crystal & symmetry & case & method & volume [Å3/atom] & lab value \\
\hline
GeSiN$_{2}$O & No. 9 & +1.5% biaxial strain in the (100) plane & GGA-PBE & 13 & - \\
AlB2-type yttrium diboride & No. 191 & +2.4% biaxial strain in the (0001) plane & r²SCAN & 13 & unstrained YB2 (P6/mmm): volume 11.98 Å³/atom (diffraction) \\
TiWCN & No. 160 & at 12 GPa & GGA-PBEsol & 10 & - \\
NbSnO$_{4}$ & No. 166 & - & SevenNet-l3i5 (machine-learned potential) & 11 & - \\
gallium(II) sulfide (GaS) & No. 166 & - & PBE+D4 & 21 & GaS (P63/mmc): volume 21.57 Å³/atom (diffraction) \\
zinc-blende ZnSe & No. 216 & - & r2SCAN+D3(BJ) & 22 & volume 22.76 Å³/atom (diffraction) \\
ZrTiS4 & P-4m2 & - & GGA-PBEsol & 19 & - \\
zirconium disulfide (ZrS$_{2}$) & No. 14 & +0.75% uniaxial strain along [001] & GFN1-xTB (tight binding) & 21 & - \\